Calculated properties

According to HSE06+D3, N2O in Pnma, #62 has an a-axis lattice constant of 6.098 Å, a b-axis length of 5.770 Å, a c of 5.476 Å, a ρ of 1.517 g cm⁻³, a nearest-neighbor distance averaged over all atoms of 1.146 Å and a d_min(N–first shell) of 1.125 Å. Experimentally, N2O (solid, Pa-3) has a density of 1.605 g/cm³ (78 K).

According to HSE06 hybrid DFT, Hg3Pb3S2Se4 in P-3m1, #164 has an average volume per atom of 25.3 Å³/atom.

According to rev-vdW-DF2, ordered SnPbSe0.5Te1.5 in P3m1, #156 (on the lattice of Sn2Hg2SeTe3) has a calculated electronic band gap of 0.00 eV.

At the r2SCAN+rVV10 level, Co3FeIn4Ti8 in P1, #1 (at 8 GPa) shows an electronic density of states near the Fermi level (within about 0.4 eV) of 0.812 states/eV per atom.

At the DFT-LDA level, NbSe6Te2W3 in P-6m2, #187 shows an electronic density of states near the Fermi level (within about 0.4 eV) of 0.258 states/eV per atom.

At the PBE0 level, Mg5BeNiSe8 in Immm shows an average volume per atom of 20.3 Å³/atom.

According to r2SCAN+SOC, Ca2MnS3 in P-3m1, #164 (on the lattice of Ca2MgS3) has a largest atomic spin magnetic moment of 4.456 μ_B and a largest magnitude of the atomic orbital moment μ_L of 0.001 μ_B.

According to rVV10, ordered Mg0.5Cd0.25Zn0.25Te in Cm, #8 has a directionally averaged hole effective mass (harmonic mean) of 0.236 m_0.

At the r2SCAN meta-GGA level, AgAlHfPd in P-42m, #111 (remark: doubtful) shows an E − E(F-43m ordering) of 3.709 meV/atom.

According to DFT-LDA, CrIr7 in Fm-3m, #225 has an incompressibility of 384 GPa.

According to DFT (PBEsol), ordered Hf0.2Ti0.8W in P4/mmm, #123 (remark: without LO-TO splitting) has an ω_max(Γ) of 278 cm-1.

At the DSH level, BeP2 in P21/c, #14 (+1% biaxial strain in the (010) plane, other dimensions held) shows a calculated min. direct gap of 1.919 eV.

According to r2SCAN meta-GGA, IrPt12Rh2 in I4/m, #87 (at 5 GPa) has an electronic density of states near the Fermi level (within about 0.4 eV) of 1.455 states/eV per atom.

At the N12 level, CoO6Sb2 in P-31m, #162 shows a C44 of 49.55 GPa, a largest atomic spin magnetic moment of 2.573 μ_B, a ν_VRH of 0.315, a polycrystalline longitudinal elastic wave velocity v_l of 5.859 km/s, a S-wave velocity of the polycrystalline material of 3.043 km/s and a Debye temperature from elastic constants of 451.7 K. Measurements on CoO6Sb2 (P42/mnm) find an ordered moment of 3.3 μB (for Co, give or take 0.2, extrapolated to 0 K, by neutron diffraction).

According to MACE-MPA-0 (machine-learned potential), CuPtRh6 in C2/m, #12 has an incompressibility of 250 GPa.

According to MACE-MPA-0 (machine-learned potential), PbGeTe6 in P4/mmm (remark: without LO-TO splitting) has an ω_max(Γ) of 115 cm-1.

At the r2SCAN meta-GGA level, Hf11Ru in Immm, #71 (-1.2% biaxial strain in the (010) plane) shows an electronic density of states near the Fermi level (within about 0.4 eV) of 0.963 states/eV per atom, a ΔE vs. the undeformed cell of 2.078 meV/atom and an average in-plane stress (tensile positive) of -1.284 GPa.

According to r2SCAN meta-GGA, Al2O5Si in Cmcm, #63 (on the lattice of Al2TiO5) has an electron effective mass m* of 0.38 m_0.

At the vdW-DF2 level, SrHfO3 in P63mc (at 15 GPa) shows a calculated electronic band gap of 2.58 eV. In experiments on SrHfO3 (cubic perovskite, Pm-3m) at ambient pressure, the band gap is 6.1 eV.

According to PBEsol+DMFT, TaCoTe2 in P21/c has a long-time d-shell moment in the paramagnet (maximum over sites) of 0.218 μ_B, a largest instantaneous d-shell moment m_inst of 1.417 μ_B and a quasiparticle mass renormalisation of 1.279.

At the r2SCAN meta-GGA level, orthorhombic AlKO2 (+1.6% biaxial strain in the (001) plane, other dimensions held) shows a ⟨ε_∞⟩ of 2.569 and a static refractive index n(0) averaged over directions of 1.603. As measured, unstrained AlKO2 (Pbca) has a refractive index of 1.603 (at 589 nm).

According to DFT-LDA, CuSbTe in Pmn21 has a calculated electronic band gap of 0.00 eV.

At the DFT-LDA level, CsHgAlP2 in C2/m (remark: doubtful: it includes the strain energy of another functional's geometry) shows a formation enthalpy of -0.30 eV/atom.

According to PBEsol+DMFT, Fe2TlSe2 in I4/mmm has a calculated electronic band gap of 0.00 eV.

According to HSE06 hybrid DFT, MgPb3Se4 in I4/mmm, #139 has an onset of the high-absorption region (α ≥ 10/μm) of 1.971 eV, a reflectance R at λ = 589 nm of 44.14 %, a refractive index at a wavelength of 589 nm of 4.844, an extinction coefficient k at 589 nm of 0.729, a refractive index at a wavelength of 193 nm of 1.267 and an extinction coefficient k at 193 nm of 1.554.

At the MACE-MPA-0 (machine-learned potential) level, CuMnZr2 in I4/mmm, #139 shows an E − E(P4/mmm order, 33% unlike pairs) of 42.58 meV/atom.

At the DFT (PBEsol) level, HKSe in Cc, #9 shows an average volume per atom of 34.1 Å³/atom.

At the SevenNet-0 (machine-learned potential) level, LuInPbCl6 in P312 shows a Hill shear modulus of 4.02 GPa, a Hill-averaged Young's modulus of 11.19 GPa, a C11 of 28.60 GPa, a C12 of 22.86 GPa, a C13 of 12.45 GPa and a C33 of 16.46 GPa.

At the PBEsol+SOC level, stannite Cu2GeHgS4 in I-42m, #121 (-2% uniaxial strain along [100]) shows a ΔE vs. the undeformed cell of 1.194 meV/atom and a uniaxial tensile stress (negative in compression) of -0.967 GPa.

According to r2SCAN+D3(BJ), Bi2S2Se in R3m has a C13 of 19.10 GPa, a C33 of 36.33 GPa, a C44 of 17.50 GPa and a ν_VRH of 0.246.

At the BEEF-vdW level, PtS8SnV2 in P2/m, #10 (remark: doubtful: it relaxed to a cell whose proportions differ from the given one's by over 8%) shows an electronic density of states near the Fermi level (within about 0.4 eV) of 0.516 states/eV per atom, a spin polarisation near the Fermi level of 68.95 % and a largest atomic spin magnetic moment of 1.143 μ_B.

According to SevenNet-0 (machine-learned potential), Ga5P2BiSb2 in R3m has a C44 of 14.72 GPa, a ν_VRH of 0.332, a polycrystalline longitudinal elastic wave velocity v_l of 3.506 km/s, a S-wave velocity of the polycrystalline material of 1.760 km/s and a Debye temperature from elastic constants of 196.9 K.